Na$_{2}$CO$_{3}$ (space group #12), (001) biaxial strain, ε = -2.4% by GGA-PBE -> lattice constant a 8.744 Å, lattice constant b 5.211 Å, lattice constant c 6.303 Å, density 2.506 g/cm³, mean distance to the nearest neighbour 1.674 Å, shortest distance from Na to its first shell of neighbours 2.289 Å [experiment: Na2CO3 (C2/m): a = 8.92, b = 5.245, c = 6.05 Å (single crystal, 295 K, single-crystal X-ray diffraction, on the paper's own axes); unstrained Na2CO3 (C2/m): density = 2510 kg/m³ (323 to 373 K)]
AgCuS (space group #63) by PBE+D3(BJ) -> volume 17.5 Å³ per atom [experiment: volume = 18.00 Å³/atom (diffraction)]